{"formula": "chalcopyrite ZGP", "sg": "I-42d", "case": "+0.5% biaxial strain in the (110) plane", "xc": "r2SCAN", "volume per atom [Å^3/atom]": 20.0, "experiment": "unstrained ZnGeP2 (I-42d): volume 20.05 Å³/atom (diffraction)"}